Simulation summary

Crystal, Symmetry, Case, Method, Volume [Å3/atom], expt.
α-PdTi, -, +1.5% uniaxial strain along [010], r2SCAN, 15.6, unstrained PdTi (Pm-3m): volume = 16.08 Å³/atom (diffraction)
Zr₂Sn₂CGe₃, No. 160, -, r2SCAN, 24.8, -
ZrOSe, No. 119, -, MACE-MPA-0 (machine-learned potential), 21.0, -
AlGaInN₃, No. 36, -, MACE-MPA-0 (machine-learned potential), 12.6, -